Compound, Space group, System, Method, Remark, Electron affinity [eV], observed
(0001) AlCoO3 surface, "R-3, no. 148", 12.9-Å-thick slab, TPSS, -, 5.0, -
(11-20) Cd2CaP2 surface, "P-3m1, no. 164", 4.3-Å-thick slab, DFT (PBE), -, 3.5, -
(10-10) 2H-Si0.5Ge0.5 surface, -, 13.5-Å-thick slab passivated with hydrogen, AM05, -, 3.4, -
(010) ordered Mg0.75Zn0.25O surface, "C2/m, no. 12", 4.5-Å-thick slab, DFT (PBE), -, 3.7, -
epsilon-indium monoselenide, -, "2D sheet, 2-layer", r2SCAN+rVV10, -, 4.5, "InSe (layered, R3m): electron affinity = 4.45 eV (few layers)"
ordered Sb2Se0.5Te2.5, -, "neutral tellurium vacancy (site 2 of 3) in a sheet, 20-atom supercell", r2SCAN meta-GGA, doubtful, 4.4, -
AlSe, C2/m, "sheet, 2 layers", DFT-LDA, -, 3.8, -
(010) TiGeO4 surface, "Cmmm, no. 65", 9.6-Å-thick slab, DFT (PBEsol), -, 6.7, -
strontium chloride, -, "(010) thin film, thickness of about 13 Å, with substitution of the outermost Cl by F", HSE06 hybrid DFT, -, 1.2, -
(110) SiCO4 surface, "C2221, no. 20", 4.5-Å-thick slab, r2SCAN meta-GGA, -, 1.9, -
(11-20) wurtzite magnesium selenide surface, -, 4.2-Å-thick slab, r2SCAN meta-GGA, -, 2.9, -
MgY2C2, P-6m2, "(11-20) surface, 7.5 Å film", r2SCAN meta-GGA, -, 2.7, -
Ga3Te2Se, "Cm, no. 8", "2D sheet, 2-layer", r2SCAN+D3(BJ), doubtful, 3.8, -
stishovite (SiO2), P42/mnm, "(110) surface, 8.9 Å film", HSE06@PBE, -, 3.7, SiO2 (phase not stated): electron affinity = 0.9 eV
antifluorite Rb2S, Fm-3m, "(111) surface, 18.1 Å film", r2SCAN meta-GGA, -, 0.8, -
(100) HPbOBr surface, "Pnma, no. 62", 10.9-Å-thick slab, DFT-LDA, doubtful: the cell isn't fully relaxed, 4.1, -
(100) HgZn2Mg3O6 surface, "C2, no. 5", 9.8-Å-thick slab, r2SCAN+SOC, -, 4.4, -
zirconium germanate, -, "(001) thin film, with a thickness of about 10 Å", DFT (PBEsol), -, 3.7, -
4H-Ge, P63/mmc, "(0001) surface, 13.4 Å film, hydrogen-capped", DFT (PBE), -, 4.3, -
(110) ordered Ge0.25Si0.75 surface, "Pmma, no. 51", 4.1-Å-thick slab passivated with hydrogen, optB88-vdW, -, 3.3, -
BaHCl, P4/nmm, "(100) surface, 8.8 Å film", DFT (PBE), -, 1.3, -
AlIn2N3, -, "(100) thin film, about 10 Å thick, orientation given in the ordered crystal's axes, with scandium in place of the outermost indium", WC, -, 1.5, -
ordered Sb2Te0.25S2.75, -, 2D sheet, r2SCAN meta-GGA, doubtful, 4.1, -
GaAl2P3, -, "(010) film, about 12 Å thick ({110} on the underlying cubic axes), with N for the outermost P", RPBE+D3, -, 3.9, -